We ran PBE0@PBE on Cd₂MgSSe₂ (Imm2, No. 44) and found that its calculated minimum vertical band gap is 2.687 eV. When HfN (P6₃/mmc, No. 194) is calculated with DFT (PBEsol), the volume per atom is 11.3 A^3/atom. When HfN (Fm-3m) is measured, the volume is 11.53 Å³/atom (diffraction). We ran DFT (PBE) on AlGaInN₃ (Imm2, No. 44) (remark: doubtful) and found that its electron effective mass m* is 0.26 m_e. We ran GW (G₀W₀@PBE) on LiAlH4 (I41/a) and found that its calculated energy band gap is 5.63 eV. We ran MACE-MPA-0 (machine-learned potential) on PbMg₄SiO₈ (F4̄3m, No. 216) (+3% (111) biaxial strain) and found that its volume per atom is 11.6 A^3/atom. We ran HSE06@PBE on Sn₃S₂Se₄ (C2/m, No. 12) (C2/m ordering, 56% unlike pairs) and found that its calculated minimum vertical band gap is 1.442 eV. We ran DFT (PBEsol) on CoMn₂O₃ (Immm, No. 71) (-2.4% biaxial strain parallel to (001), zero out-of-plane strain) and found that its average nearest-neighbour interatomic distance is 2.082 Å, its minimum first-shell distance around Mn is 2.070 Å and its first-shell Mn bond distance (max.) is 2.106 Å. We ran PET-MAD-S 1.6+D3(BJ) (machine-learned potential) on GaInSe₂ (P6₃mc, No. 186) and found that its volume per atom is 26.9 A^3/atom. When Ge₅Si₃ (Pmm2, No. 25) (+0.75% uniaxial strain parallel to [100]) is calculated with DFT (PBEsol), the volume per atom is 21.9 A^3/atom. When Li2AsPS6 (Cm) (+1% biaxial strain in the (100) plane) is calculated with GLLB-SC, the directional harmonic mean hole mass ⟨1/m_h*⟩⁻¹ is 1.317 m_e. When Hg₃S₂Te (I4̄m2, No. 119) is calculated with PET-OMAD-S (machine-learned potential), the polycrystalline shear modulus in the Voigt-Reuss-Hill approximation is 11.08 GPa, the E_VRH is 30.98 GPa, the elastic constant C11 is 74.51 GPa, the elastic constant C12 is 32.17 GPa, the elastic constant C13 is 46.36 GPa and the elastic constant C33 is 57.10 GPa. When GaInAs₂ (P3m1, No. 156) is calculated with DFT (PBE), the length of lattice vector a is 4.210 Å, the c-axis length is 13.91 Å, the density ρ is 5.202 g/cm^3, the average nearest-neighbour interatomic distance is 2.558 Å, the minimum first-shell distance around As is 2.504 Å and the first-shell As bond distance (max.) is 2.676 Å. When ZrSiC2 (P3m1) is calculated with MACE-MPA-0 (machine-learned potential), the B_0 is 146 GPa. We ran PET-OMat-S (machine-learned potential) on Sr3CrN3 (P63/m) (at 5 GPa) and found that its volume per atom is 18.5 A^3/atom. We ran GW (G₀W₀@PBE) on MoWS₂Se₂ (Pm, No. 6) (-3% (001) biaxial strain) (remark: doubtful) and found that its calculated energy band gap is 1.21 eV. Experiment gives MoWS2Se2 (alloy, P63/mmc) an optical gap of 1.74 eV (nanostructure, UV-Vis absorbance). We ran PET-OMat-S (machine-learned potential) on GeSi₇ (P4̄m2, No. 115) and found that its volume per atom is 20.8 A^3/atom. When PbGe₅C₂ (P3m1, No. 156) is calculated with vdW-DF, the enthalpy of formation is 0.63 eV/atom. When IrTiSr₂O₆ (P4/mmm, No. 123) is calculated with TPSS, the volume per atom is 12.3 A^3/atom. We ran DFT (PBEsol) on AgCuBr₂ (R3m, No. 160) and found that its calculated minimum vertical band gap is 0.326 eV. When InSc₆N₇ (R3̄m, No. 166) is calculated with PET-MAD-S 1.6 (machine-learned potential), the elastic constant C44 is 136.0 GPa. We ran SevenNet-0 (machine-learned potential) on PtMgO₂ (R3̄m, No. 166) and found that its enthalpy of formation is -1.41 eV/atom. We ran DFT (PBEsol) on ZrK₂O₃ (Pnma, No. 62) (sheared by +4.5% between the [001] and [010] axes) and found that its electron effective mass m* is 0.52 m_e. We ran PBE+D3(BJ) on Al₂O₃ (R3̄, No. 148) (-1% uniaxial strain parallel to [0001]) and found that its calculated energy band gap is 5.85 eV. In experiments on unstrained Al2O3 (hR10, R-3c), the band gap is 8.7 eV (ceramic, >99% purity). When InKP₂S₇ (C2, No. 5) (+1.5% (010) biaxial strain) is calculated with DFT (PBEsol), the volume per atom is 25.3 A^3/atom. In the lab, unstrained InKP2S7 (C2) shows a volume of 24.74 Å³/atom (diffraction). When Pb2SnTiO6 (P4/mmm) is calculated with PBEsol0, the calculated energy band gap is 3.72 eV. When HfTaCSi (R3m) is calculated with MACE-MPA-0 (machine-learned potential), the polycrystalline shear modulus in the Voigt-Reuss-Hill approximation is 58.67 GPa, the E_VRH is 156.2 GPa, the elastic constant C11 is 290.3 GPa, the elastic constant C12 is 125.3 GPa, the elastic constant C13 is 111.2 GPa and the elastic constant C33 is 168.3 GPa. We ran AM05 on B2 GaCo (remark: without LO-TO splitting) and found that its highest phonon wavenumber at q = 0 (without LO–TO splitting) is 255 1/cm. We ran r2SCAN meta-GGA on SnSi₄C₅ (I4̄m2, No. 119) (remark: doubtful) and found that its directional harmonic mean hole mass ⟨1/m_h*⟩⁻¹ is 0.516 m_e. We ran PET-OMat-S (machine-learned potential) on hexagonal-diamond Ge (P63/mmc) (+1.6% uniaxial strain along [11-20]) and found that its wavenumber of the lowest-lying optical phonon at the Brillouin zone centre (negative if imaginary) is 48.49 1/cm. We ran rVV10 on Ti₂MoSe₆ (C2/m, No. 12) and found that its density ρ is 5.627 g/cm^3, its average nearest-neighbour interatomic distance is 2.563 Å, its length of lattice vector a is 18.21 Å, its unit-cell parameter b is 3.490 Å, its c-axis length is 6.181 Å and its conventional-cell β is 90.11 °. We ran DFT-LDA on B2 AlRu (Pm-3m) and found that its volume per atom is 13.0 A^3/atom. Measurements on it find a volume of 13.39 Å³/atom (diffraction). When Al₂CuNi (P4/mmm, No. 123) (+2% (001) biaxial strain) is calculated with DFT (PBE), the out-of-plane strain ε_⊥ for the (001) orientation is -2.625 %.